DFT results

compound, space group, system, functional, remark, result, experiment
Y₂TiNiO₆, "P2₁/c, no. 14", -, DFT (PBE), -, density 5.537 g/cm3; mean nearest-neighbor separation 2.035 angstrom; lattice parameter a 5.296 angstrom; lattice parameter b 5.642 angstrom; unit-cell parameter c 9.220 angstrom; conventional-cell β 124.1 degrees, "a = 5.267, b = 5.602 Å (293 K, synchrotron powder XRD, on the paper's own axes)"
MgSiN₂ (112̄0), "R3̄m, no. 166", 7.1 Å thick film, r²SCAN+rVV10, doubtful: it includes the strain energy of another functional's geometry, surface formation energy 2.88 J m⁻², -
4H-SiC, -, "Ga(Si) defect (site 2 of 2), substitution level 1/16", PBE+D3(BJ), doubtful: it includes the strain energy of another functional's geometry, ΔE_sub 2.71 eV, -
Zn₂SSe, "P4̄m2, no. 115", "neutral V(S) defect, referenced to the elemental phases, 32 atoms per supercell, biaxial ε_∥ = -1% in (001)", DFT-LDA, doubtful: it includes the strain energy of another functional's geometry, E_form 4.35 eV, -
NiIr, "P4/mmm, no. 123", -, DFT (r2SCAN), doubtful: it includes the strain energy of another functional's geometry, alloy formation energy referenced to the Fm3̄m phases of iridium and nickel 57.87 meV per atom, -
Ca₂CuO₃ (001), "Immm, no. 71", 18.1 Å thick film, DFT (PBEsol), -, surface formation energy 0.87 J m⁻², -
Mn2IrCoGe2, P-6m2, "(11-20) surface, 8.3 Å film", DFT (PBEsol), -, density of states within about 0.2 eV of the Fermi energy 0.764 states/eV per atom; spin polarization near the Fermi level -12.16 %; max. atomic spin moment m_s 2.948 μ_B, -
SrCdZnAs₂ (112̄0), "P3m1, no. 156", 6.5 Å thick film, DFT (PBE), doubtful: it includes the strain energy of another functional's geometry, surface formation energy 0.54 J m⁻², -
W₃GeSi₅, "Fmm2, no. 42", "As(Si) defect (next to 3 Ge, 2 Si and 5 W), substitution level 1/15", PW91, doubtful: it includes the strain energy of another functional's geometry, ΔE_sub 1.11 eV, -
InAlO₃, "R32, no. 155", -, PBE+D3(BJ), -, electron band mass 0.26 m_0, -
B₄N₃P, "R3̄m, no. 166", "2D form, 5 monolayers", r²SCAN+D3(BJ), -, cleavage energy 0.32 J m⁻², -
InAlSb₂ (112̄0), "R3m, no. 160", 8.9 Å thick film, DFT-LDA, -, CBM depth below vacuum 4.23 eV, -
HfTa₃WC₅, "Cm, no. 8", "neutral V(C) defect (site 4 of 5), supercell size: 30 atoms, reference: pure elements", DFT (PBE), -, E_form -0.53 eV, -
HfCoNiSi₂ (100), "I4̄m2, no. 119", 3.7 Å thick film, DFT (r2SCAN), "doubtful: the cells may differ in a second way, such as a distortion that only some of them made, so their differences needn't come from the stated change", density of states within about 0.2 eV of the Fermi energy 0.539 states/eV per atom, -
ZrCl, "R3̄m, no. 166", "2D form, 1-layer-thick film", PBE+D3(BJ), -, electron work function 3.83 eV, -
CsMoFeP₂ (100), "I4̄m2, no. 119", 7.9 Å thick film, DFT (PBE), -, density of states within about 0.2 eV of the Fermi energy 0.602 states/eV per atom; spin polarization near the Fermi level -25.14 %; max. atomic spin moment m_s 2.140 μ_B, -
GaAl₅N₆, "P31m, no. 157", -, RPBE+D3, -, calculated largest energy gap near the Fermi level 3.671 eV; calculated energy gap between occupied and unoccupied states 3.671 eV, -
orthorhombic PtSi, Pnma, "(010) surface, 9.1 Å film", DFT-LDA, -, density of states within about 0.2 eV of the Fermi energy 0.371 states/eV per atom, -
IrSn₄, "Ccce, no. 68", -, DFT (PBEsol), -, formation energy -0.25 eV/atom, -
H₄SnN₂F₂, "C2/m, no. 12", "2D form, 1-layer-thick film", DFT (r2SCAN), -, electron band mass 0.48 m_0, -
ZrTiO4, C2/m, "(100) surface, 10.4 Å film", DFT (PBE), -, mean nearest-neighbor separation 1.945 angstrom; slab thickness between the outermost nuclei 8.719 angstrom; shortest interatomic distance d_min 1.803 angstrom, -
Ga2NP, P3m1, "(11-20) surface, 3.5 Å film", PBE+D3(BJ), -, calculated VBM–CBM gap 2.32 eV, -
Ta₃WN₄, "P6̄m2, no. 187", -, SCAN, -, formation energy -0.98 eV/atom, -
hexagonal close-packed Ru, -, -, DFT (PBEsol), -, volume 13.3 Å3/atom, volume 13.57 Å³/atom (diffraction)
TiVO4, P-421m, "(100) surface, 6.9 Å film", PBE+U, -, electron work function 6.36 eV, -
rocksalt YO, -, -, SevenNet-0 (machine-learned potential), -, formation energy -2.82 eV/atom, -
4Hb-TaSe₂, -, "2D form, 2 monolayers", DFT-LDA, doubtful, electron work function 5.66 eV, -
NbTiS4, P-6m2, "neutral Nb-on-Ti antisite, 24-atom cell", r²SCAN+D3(BJ), -, average nearest-neighbor outward relaxation at the defect site 0.021 angstrom, -
rocksalt ZrC (001), "Fm3̄m, no. 225", 7.1 Å thick film, DFT (PBEsol), -, density of states within about 0.2 eV of the Fermi energy 0.188 states/eV per atom, -
InAl₃O₆, "R3, no. 146", "Pb(Al) defect (site 3 of 3), substitution level 1/12", LAK, -, total spin moment per cell 1 μ_B; max. atomic spin moment m_s 0.217 μ_B, -
MoGeC₂ (112̄0), "P3m1, no. 156", 8.0 Å thick film, DFT (PBE), -, density of states within about 0.2 eV of the Fermi energy 0.322 states/eV per atom, -
Li₃N (101̄0), "P6/mmm, no. 191", 15.6 Å thick film, HSE06@PBE, -, calculated lowest direct bandgap 2.100 eV, -